When zinc tin diphosphide in P-4m2 is calculated with r2SCAN (remark: doubtful), the static εr is 12.9. Experimentally, ZnSnP2 (sphalerite, F-43m) has a static permittivity of 10.8.
We ran PBEsol on vanadium aluminium carbide MAX phase in P63/mmc (+4.5% axial strain along [1-100] at fixed cross-section) (remark: without LO-TO splitting) and found that its maximum zone-center phonon frequency (no LO-TO splitting) is 713 cm-1.
When KCdBiCl6 in P312 is calculated with PBEsol, the elastic constant C33 is 12.38 GPa, the elastic constant C44 is 6.02 GPa, the Poisson's ratio νH in the Hill approximation is 0.327, the longitudinal sound speed in the polycrystalline material is 2.534 km s⁻¹, the aggregate shear-wave velocity VS is 1.286 km s⁻¹ and the Debye temperature from elastic constants is 136.5 K.
We ran SevenNet-0 (machine-learned potential) on TaPb2CGe2 in I-4m2 and found that its enthalpy of formation is 0.89 eV per atom.
When CaZrN2 in R-3m ((0001) plane strained biaxially by +1%, remaining dimensions unchanged) is calculated with AM05, the energy relative to the unstrained structure is 3.488 meV per atom and the average in-plane stress (σxx + σyy)/2 (tensile > 0) is 4.420 GPa.
We ran r2SCAN on Cu2CdPbS2Se2 in C2 (in the Cu2CdGeS2Se2 lattice) and found that its mean density of states in a window of roughly ±0.2 eV centred on EF is 0.107 states/eV per atom.
When Li7TaO6 in R3 (+1.2% equibiaxial strain in (0001)) is calculated with PET-OMat-S+D3(BJ) (machine-learned potential), the volume is 9.2 Å³/atom.
When NaPd2H in Fd-3m is calculated with LDA, the volume is 15.0 Å³/atom.
When Cs3KLi2P2 in Pm (strained +2.25% in shear between [001] and [010]) is calculated with r2SCAN (remark: without LO-TO splitting), the maximum zone-center phonon frequency (no LO-TO splitting) is 514 cm-1.
We ran LDA on LiSn2I5 in C2 and found that its directional harmonic mean hole mass ⟨1/mh*⟩⁻¹ is 0.257 m0, its modulus of rigidity (Hill average) is 9.94 GPa, its aggregate Young's modulus Y (VRH) is 25.77 GPa, its Poisson's ratio νH in the Hill approximation is 0.296 and its longitudinal sound speed in the polycrystalline material is 2.565 km s⁻¹.
We ran r2SCAN+rVV10 on Sn3MgO4 in Amm2 (strained +3% in shear between [010] and [100]) and found that its computed band gap is 1.09 eV.
We ran MACE-MPA-0 (machine-learned potential) on TiV3Ru4 in P4/mmm and found that its minimum optical phonon frequency ω_min at the Γ point (imaginary modes negative) is 77.44 cm-1.
When Cd2GeSiSb4 in I-4 is calculated with PET-MAD-S 1.6 (machine-learned potential), the minimum optical phonon frequency ω_min at the Γ point (imaginary modes negative) is 42.51 cm-1, the mean κ_lat (T = 300 K) is 7.198 W/(m·K), the lattice thermal conductivity κ⊥ (normal to c) at 300 K is 7.430 W/(m·K), the lattice thermal conductivity in the c direction at 300 K is 6.733 W/(m·K) and the average lattice thermal conductivity of the isotopically pure crystal at 300 K is 7.309 W/(m·K).
When wurtzite beryllia in P63mc (-1% equibiaxial strain in (10-10)) is calculated with MS-B86bl, the volume is 6.9 Å³/atom. Measurements on unstrained BeO (P63mc) find a volume of 6.90 Å³/atom (diffraction).
When Ti6N in P-31m (+0.5% equibiaxial strain in (0001)) is calculated with HSE06, the computed band gap is 0.00 eV.
When Sc4As3Te in Cmmm is calculated with PET-MAD-S 1.6 (machine-learned potential), the enthalpy of formation is -1.55 eV per atom.
We ran r2SCAN on HfZrTaNb5S12 in P1 and found that its electron band mass is 0.52 m0.
When GaAl3P3N in Pmm2 is calculated with DD-r2SCANH, the computed band gap is 1.91 eV.
When Y3C in R-3m is calculated with r2SCAN, the enthalpy of formation is -0.28 eV per atom.
When W2Nb in Cmmm is calculated with vdW-DF-cx, the mean density of states in a window of roughly ±0.2 eV centred on EF is 0.446 states/eV per atom.
When TiPtNi2 in Cmcm is calculated with r2SCAN, the volume is 12.7 Å³/atom.
We ran PBEsol on In2Al2As3Sb in Pmm2 and found that its enthalpy of formation is -0.23 eV per atom.
We ran PBEsol on Ga2S2Te in I41md (+1.5% biaxial strain in the (110) plane, other dimensions held) and found that its energy relative to the unstrained structure is 2.181 meV per atom and its average in-plane stress (σxx + σyy)/2 (tensile > 0) is 0.894 GPa.
When Ni2CuZn5 in I4/mmm is calculated with r2SCAN, the volume is 12.3 Å³/atom.